Calculated properties

PET-MAD-S 1.6 (machine-learned potential) run on rutile hafnium(IV) oxide in P42/mnm, no. 136 (remark: without LO-TO splitting) finished: highest zone-center phonon frequency = 799 cm-1; vs measured: HfO2 (P21/c): highest zone-centre phonon 773 cm⁻¹ (Raman scattering)
SCAN run on 3C-SiC in F-43m, -3% biaxial strain in the (001) plane, other dimensions held finished: computed smallest direct gap = 5.103 eV; vs measured: unstrained SiC (cubic, F-43m): smallest direct gap 6.0 eV (300 K)
PBE run on HfGe2SiO8 in Immm finished: density = 6.493 g/cm³, mean distance to the nearest neighbour = 1.871 Å, lattice constant a = 5.926 Å, lattice constant b = 6.325 Å, lattice constant c = 6.548 Å, mean distance from the Hf site to its 6 nearest neighbours = 2.058 Å
r2SCAN run on HfSSe, 2D sheet, -1% biaxial strain in its plane finished: energy relative to the unstrained cell = 2.709 meV/atom, mean in-plane stress, positive in tension = -1.026 N/m